Computed values

We ran AM05 on MgGeN2 (space group R3m) and found that its V/N is 12.3 Å³/atom.
We ran PET-MAD-S 1.6 (machine-learned potential) on tetragonal tungsten triselenide (WSe3) (space group P-421m) (remark: doubtful) and found that its V/N is 38.7 Å³/atom.
We ran PET-OMat-S (machine-learned potential) on trigonal CoCu (space group P3m1) (-1% (0001) biaxial strain) and found that its V/N is 11.2 Å³/atom.
We ran r2SCAN on rhombohedral Na2Zr3Cl8 (space group R3m) and found that its V/N is 23.6 Å³/atom.
When B1 rubidium chloride (+1.5% (001) biaxial strain) is calculated with GW (G0W0@PBE), the computed band gap E_g is 7.67 eV. When unstrained RbCl (Fm-3m) is measured, the band gap is 8.3 eV.
When tetragonal Al3PAs2 (space group I-4m2) (+1.5% uniaxial strain parallel to [100]) is calculated with PBEsol, the computed lowest direct band-gap energy E_dir is 1.624 eV.
We ran PBEsol on orthorhombic NbTiV2Si4 (space group Pmmm) and found that its D(E) averaged from about 0.2 eV below to about 0.2 eV above E_F is 0.669 states/eV per atom.
When rhombohedral In2TeSe (space group R3m) is calculated with PBE+D3(BJ), the elastic modulus C44 is 11.22 GPa.
When rhombohedral V7Fe6 (space group R-3m) is calculated with PBEsol, the density ρ is 7.560 g/cm^3, the average nearest-neighbor distance is 2.356 Å, the lattice constant a is 4.657 Å, the c lattice constant is 24.26 Å and the mean first-shell distance at the V site is 2.658 Å.
We ran GFN1-xTB (tight binding) on Mo6PbS8 Chevrel phase and found that its V/N is 19.8 Å³/atom. In experiments on Mo6PbS8 (R-3), the volume is 18.63 Å³/atom (diffraction).
When KNiZn3F9 (space group P-6c2) is calculated with r2SCAN, the largest atomic spin magnetic moment is 1.770 Bohr magnetons.
We ran r2SCAN on KTaO3 (space group Pm-3m) (-3% biaxial strain in the (001) plane, other dimensions held) and found that its strain energy per atom is 44.58 meV/atom and its average in-plane stress (σ_xx + σ_yy)/2 (tensile > 0) is -19.80 GPa.
When cubic LiCaAgAl (space group F-43m) is calculated with SevenNet-l3i5 (machine-learned potential), the heat of formation is -0.22 eV per atom.
We ran SevenNet-l3i5+D3(BJ) (machine-learned potential) on trigonal AgCuI2 (space group P3m1) and found that its frequency of the lowest Γ-point optical mode (negative values denote imaginary frequencies) is 22.13 cm⁻¹.
We ran HSE06@PBE on a two-dimensional (2D) nanosheet of BiSbS3 and found that its computed lowest direct band-gap energy E_dir is 1.404 eV.
We ran r2SCAN on La4InSnPb4 (space group P4/m) and found that its V/N is 32.1 Å³/atom.
We ran r²SCAN+D4 on hexagonal InGa2As3 (space group P63mc) and found that its V/N is 24.4 Å³/atom.
When rhombohedral Li4CoAuIn2 (space group R3m) is calculated with MACE-MPA-0 (machine-learned potential), the heat of formation is -0.25 eV per atom.
When tetragonal rutile tin dioxide (-3% (001) biaxial strain) is calculated with PW91, the V/N is 12.5 Å³/atom. Experiment gives unstrained SnO2 (P42/mnm) a volume of 11.91 Å³/atom (diffraction).
We ran PET-MAD-S 1.6 (machine-learned potential) on monoclinic BiGa2N3 (space group Cm) and found that its G_VRH is 57.17 GPa, its E_VRH is 148.5 GPa, its Hill-averaged Poisson ratio is 0.299, its aggregate compressional wave velocity V_P is 5.029 km s⁻¹, its speed of sound (shear waves, polycrystal) is 2.695 km s⁻¹ and its elastic Debye temperature θ_D is 374.2 K.
When Ga4Te2SeS (space group Pm) is calculated with PBE0, the computed lowest direct band-gap energy E_dir is 2.451 eV.
When orthorhombic Na3AgS2 (space group Ibam) (-0.5% (001) biaxial strain) is calculated with PBEsol, the lattice constant a is 6.324 Å, the b is 12.38 Å, the c lattice constant is 6.942 Å, the density ρ is 2.945 g/cm^3, the average nearest-neighbor distance is 2.553 Å and the d_min(S–first shell) is 2.354 Å. In the lab, Na3AgS2 (Ibam) shows a = 6.38, b = 12.581, c = 6.896 Å (diffraction, on the paper's own axes).
We ran PBE on monoclinic GeZn6O7 (space group C2/m) and found that its electron effective mass is 0.33 m0.
When orthorhombic Co5CuSn2 (space group Pmm2) is calculated with PBE, the magnetic moment is 0.61 μ_B/atom.